{"compound": "rubidium hexafluorobismuthate", "space_group": "#148", "method": "DFT (r2SCAN)", "electronic dielectric constant": 2.22, "lowest zone-center optical phonon frequency [cm-1]": 74, "maximum phonon frequency ω_max at Γ (with NAC) [cm-1]": 582}
{"compound": "KAuMoO4", "space_group": "#15", "method": "DFT (r2SCAN)", "electronic dielectric constant": 3.47}
{"compound": "OsSbTe", "space_group": "#14", "method": "DFT (r2SCAN)", "electronic dielectric constant": 17.30}
{"compound": "K2MgBeF6", "space_group": "Fm-3m", "method": "DFT (r2SCAN)", "electronic dielectric constant": 2.14, "minimum optical vibrational frequency [cm-1]": 162, "maximum phonon frequency ω_max at Γ (with NAC) [cm-1]": 567, "reciprocal effective permittivity for polarons (1/ε∞ − 1/ε0)": 0.385}
{"compound": "CuSCN", "space_group": "P63mc", "method": "DFT (r2SCAN)", "electronic dielectric constant": 4.59, "lowest zone-center optical phonon frequency [cm-1]": 26, "maximum phonon frequency ω_max at Γ (with NAC) [cm-1]": 2207, "reciprocal effective permittivity for polarons (1/ε∞ − 1/ε0)": 0.0293}
{"compound": "LiHfNSe", "space_group": "#59", "method": "DFT (r2SCAN)", "electronic dielectric constant": 6.67}
{"compound": "InHfF7", "space_group": "Cmcm", "method": "DFT (r2SCAN)", "electronic dielectric constant": 2.11, "lowest zone-center optical phonon frequency [cm-1]": -29, "maximum phonon frequency ω_max at Γ (with NAC) [cm-1]": 631}
{"compound": "lithium metaplumbate", "space_group": "#15", "method": "DFT (r2SCAN)", "electronic dielectric constant": 4.85, "minimum optical vibrational frequency [cm-1]": 80, "maximum phonon frequency ω_max at Γ (with NAC) [cm-1]": 682, "Li vibrational wavenumber (in phase with its own images) [cm-1]": 308}
{"compound": "BaNbO2N", "space_group": "#26", "method": "DFT (r2SCAN)", "electronic dielectric constant": 5.82, "minimum optical vibrational frequency [cm-1]": 87, "maximum phonon frequency ω_max at Γ (with NAC) [cm-1]": 973, "largest principal refractive index": 2.47, "largest principal value of Z*(Nb) [e]": 6.94}
{"compound": "Zn2ScSbO6", "space_group": "#146", "method": "DFT (r2SCAN)", "electronic dielectric constant": 4.23, "lowest zone-center optical phonon frequency [cm-1]": 102, "maximum phonon frequency ω_max at Γ (with NAC) [cm-1]": 732, "mean infrared-active phonon frequency [cm-1]": 180}
{"compound": "Rb3Au3P2", "space_group": "#166", "method": "DFT (r2SCAN)", "electronic dielectric constant": 6.80}
{"compound": "NaCuThTeS2", "space_group": "#63", "method": "DFT (r2SCAN)", "electronic dielectric constant": 5.83, "lowest zone-center optical phonon frequency [cm-1]": 35, "maximum phonon frequency ω_max at Γ (with NAC) [cm-1]": 293}
{"compound": "KTlTe2", "space_group": "#194", "method": "DFT (r2SCAN)", "electronic dielectric constant": 6.42}
{"compound": "WMoO6", "space_group": "#7", "method": "DFT (r2SCAN)", "electronic dielectric constant": 5.43, "lowest zone-center optical phonon frequency [cm-1]": 64, "maximum phonon frequency ω_max at Γ (with NAC) [cm-1]": 1047, "largest principal value of Z*(Mo) [e]": 9.30, "largest principal refractive index": 2.49}
{"compound": "NaAgAs2S4", "space_group": "#1", "method": "DFT (r2SCAN)", "electronic dielectric constant": 8.10, "lowest zone-center optical phonon frequency [cm-1]": 39, "maximum phonon frequency ω_max at Γ (with NAC) [cm-1]": 388, "mean infrared-active phonon frequency [cm-1]": 77}
{"compound": "LiGeAsTe3", "space_group": "#156", "method": "DFT (r2SCAN)", "electronic dielectric constant": 28.65}
{"compound": "Ta2O5", "space_group": "Cmmm", "method": "DFT (r2SCAN)", "electronic dielectric constant": 4.88, "experimental value": "Ta2O5 (phase not stated): electronic permittivity 4.84 (from refractive index squared)"}
{"compound": "Bi(C2O4)(OH)", "space_group": "#62", "method": "hybrid DFT (HSE06)", "electronic dielectric constant": 3.28, "lowest zone-center optical phonon frequency [cm-1]": -279, "maximum phonon frequency ω_max at Γ (with NAC) [cm-1]": 3746}
{"compound": "Sr(BF4)2", "space_group": "I4/m", "method": "DFT (r2SCAN)", "electronic dielectric constant": 1.71}
{"compound": "K3LiCa4(BO3)4", "space_group": "R3", "method": "DFT (r2SCAN)", "electronic dielectric constant": 2.50, "minimum optical vibrational frequency [cm-1]": 73, "maximum phonon frequency ω_max at Γ (with NAC) [cm-1]": 1379, "reciprocal effective permittivity for polarons (1/ε∞ − 1/ε0)": 0.254}
{"compound": "TlPbBr2Cl", "space_group": "#63", "method": "DFT (r2SCAN)", "electronic dielectric constant": 4.71}
{"compound": "cubic boron nitride", "method": "DFT (r2SCAN)", "electronic dielectric constant": 4.45, "experimental value": "electronic permittivity 4.46"}
{"compound": "NaBiSn2Te4", "space_group": "#12", "method": "DFT (r2SCAN)", "electronic dielectric constant": 24.22, "lowest zone-center optical phonon frequency [cm-1]": 26, "maximum phonon frequency ω_max at Γ (with NAC) [cm-1]": 147, "mean Born effective charge Z* of bismuth [e]": 7.99, "largest principal refractive index": 5.20}
{"compound": "barium tellurite", "space_group": "#160", "method": "DFT (r2SCAN)", "electronic dielectric constant": 4.75, "lowest zone-center optical phonon frequency [cm-1]": -24, "maximum phonon frequency ω_max at Γ (with NAC) [cm-1]": 695}
{"compound": "PtGeS", "space_group": "#31", "method": "DFT (r2SCAN)", "electronic dielectric constant": 15.89, "minimum optical vibrational frequency [cm-1]": 98, "maximum phonon frequency ω_max at Γ (with NAC) [cm-1]": 363, "largest principal refractive index": 4.08, "mean Born effective charge Z* of platinum [e]": -1.98}
{"compound": "Pb2AlTaO6", "space_group": "Fm-3m", "method": "DFT (r2SCAN)", "electronic dielectric constant": 5.88, "lowest zone-center optical phonon frequency [cm-1]": 12, "maximum phonon frequency ω_max at Γ (with NAC) [cm-1]": 832}
{"compound": "Tl3MoH5TeO9", "space_group": "#1", "method": "DFT (r2SCAN)", "electronic dielectric constant": 3.90}
{"compound": "BiOI", "space_group": "I4/mmm", "method": "DFT (r2SCAN)", "electronic dielectric constant": 5.94}
{"compound": "La3AsO4(AsO4)(N3)", "space_group": "#1", "method": "DFT (r2SCAN)", "electronic dielectric constant": 3.84}
{"compound": "AcScO3", "space_group": "#167", "method": "DFT (r2SCAN)", "electronic dielectric constant": 4.54, "lowest zone-center optical phonon frequency [cm-1]": -51, "maximum phonon frequency ω_max at Γ (with NAC) [cm-1]": 699}
{"compound": "BiGeSbSe4", "space_group": "R3m", "method": "DFT (r2SCAN)", "electronic dielectric constant": 22.20}
{"compound": "LiBr3·2H2O", "space_group": "P2/m", "method": "DFT (r2SCAN)", "electronic dielectric constant": 3.49}